{"compound": "Ni2RhAl4", "space_group": "R-3m, no. 166", "method": "HSE06", "energy of formation [eV per atom]": -0.9}
{"compound": "In2Bi3Sb", "space_group": "P-6m2", "system": "-4.5% uniaxial strain along [0001], other dimensions held", "method": "SCAN", "remark": "doubtful: the k-mesh, or the interpolation on it, may be too coarse", "density of states within about 0.2 eV of the Fermi level [states/eV per atom]": 0.457}
{"compound": "C2N2S2Se", "space_group": "Pnma, no. 62", "method": "r2SCAN+D3(BJ)", "mean electron mass [electron masses]": 0.78}
{"compound": "SnNb2O6", "space_group": "C2/c", "system": "-3.6% uniaxial strain along [100], other dimensions held", "method": "LDA", "calculated smallest direct gap [eV]": 1.677}
{"compound": "Rb2Na2AuBr2Cl", "space_group": "P2/m", "method": "rSCAN", "remark": "doubtful: it includes the strain energy of another functional's geometry", "energy of formation [eV per atom]": -1.5}
{"compound": "orthorhombic BeSiN2", "space_group": "Pna21, no. 33", "system": "+1.5% biaxial strain in the (001) plane", "method": "r2SCAN", "calculated smallest direct gap [eV]": 6.012}
{"compound": "Ga2Si2S5O", "space_group": "Cm, no. 8", "method": "PBEsol", "remark": "doubtful", "static permittivity": 16}
{"compound": "W6Ni7", "space_group": "R-3m, no. 166", "system": "+0.5% biaxial strain in the (0001) plane", "method": "PBEsol", "volume [Å³ per atom]": 13}
{"compound": "HfTi2Cr2N5", "space_group": "R3m, no. 160", "system": "on the lattice of HfTi2Mo2N5", "method": "r2SCAN", "remark": "doubtful", "net moment [μB per atom]": 0.5}
{"compound": "Co3In2", "space_group": "P-3m1", "method": "PBEsol", "net moment [μB per atom]": 0.7}
{"compound": "In6P4AsSb", "space_group": "P3m1, no. 156", "system": "at 1.5 GPa", "method": "mBEEF", "volume [Å³ per atom]": 27}
{"compound": "MnCo3", "space_group": "P-6m2, no. 187", "method": "HSE06", "calculated band gap [eV]": 0.0}
{"compound": "Ga4Al2As3P3", "space_group": "P3m1", "method": "r2SCAN", "remark": "doubtful", "mean electron mass [electron masses]": 0.36}
{"compound": "TiNi7", "space_group": "P-6m2, no. 187", "system": "on the lattice of VNi7", "method": "r2SCAN", "remark": "doubtful", "elastic Debye temperature [K]": 459.1}
{"compound": "TiNiAl6", "space_group": "C2/m, no. 12", "system": "C2/m order with 83% unlike pairs", "method": "HSE12s", "density of states within about 0.4 eV of the Fermi level [states/eV per atom]": 0.312}
{"compound": "SnHg5Se5Te", "space_group": "P2/m, no. 10", "system": "at 3 GPa", "method": "PBEsol", "density of states within about 0.4 eV of the Fermi level [states/eV per atom]": 0.332}
{"compound": "FeSi", "space_group": "Pm-3m", "method": "r2SCAN", "lattice constant a [Å]": 2.729, "density [g/cm³]": 6.859, "mean distance to the nearest neighbour [Å]": 2.363, "observed": "FeSi (Pm-3m): a = 2.77 Å (film, X-ray diffraction); FeSi (cubic, P213): density 6.1 g/cm³ (298 K)"}
{"compound": "MgZn5SeTe5", "space_group": "P3m1, no. 156", "method": "PBEsol", "calculated band gap [eV]": 1.3}
{"compound": "Ag2UO4", "space_group": "I4/mmm, no. 139", "method": "revTPSS", "volume [Å³ per atom]": 15}
{"compound": "InPbBi", "space_group": "Pnma, no. 62", "method": "PBEsol", "remark": "doubtful", "density of states within about 0.4 eV of the Fermi level [states/eV per atom]": 0.478}
{"compound": "InSbSe4", "space_group": "P-1", "method": "EV93", "calculated band gap [eV]": 0.0}
{"compound": "Pb4CdS5", "space_group": "R-3m", "method": "PBEsol", "hole mass (harmonic mean over directions) [m_e]": 0.227}
{"compound": "Pt10CoNi", "space_group": "P2/m, no. 10", "method": "PBEsol", "remark": "not the ground state", "energy of formation [eV per atom]": 0.0}
{"compound": "TaIr6Ni2", "space_group": "C2/m", "method": "r2SCAN", "mean distance from the Ir site to its 12 nearest neighbours [Å]": 2.697}